| Formula | Symmetry | Case | Method | Remark | Result | experimental value |
|---|---|---|---|---|---|---|
| VTa4HfC6 | P-3m1 | - | PET-OMAD-S (machine-learned potential) | - | cell volume per atom 11 Å3/atom | - |
| rhombohedral perovskite KNbO₃ | - | +2% biaxial strain in (112̄0), no Poisson relaxation | PBEsol | without LO-TO splitting | highest-frequency Γ mode without LO–TO splitting 588 cm-1 | unstrained KNbO3 (R3m): highest zone-centre phonon 600 cm⁻¹ (A1(TO) frequency) |
| La3NOS2 | C2/m | - | r2SCAN | without LO-TO splitting | highest-frequency Γ mode without LO–TO splitting 534 cm-1 | - |
| Mg3CdZn2S6 | P3m1 | - | r2SCAN | doubtful | c-axis κ_lat at 300 K 4.829 W/m·K | - |
| CaMgZn2Bi2N6 | P1 | - | r2SCANh+SOC | - | energy relative to the composition-weighted average of CaMg₃Bi₂N₆ and CaZn₃Bi₂N₆ in their P1 forms -2.141 meV atom⁻¹ | - |
| H₆IrK₂Na | Fm3̄m | - | DSH | - | calculated bandgap energy 5.9 eV | - |
| Al₂As₄BGa | R3m | - | PBEsol | - | lowest q = 0 optical phonon frequency ν_opt (minus sign if imaginary) 53.47 cm-1 | - |
| L12 TaIr3 | Pm-3m | at 4 GPa | LDA | - | density of states within about 0.2 eV of the Fermi energy 0.353 states/eV per atom; average Fermi velocity 6.353 10⁵ m/s | - |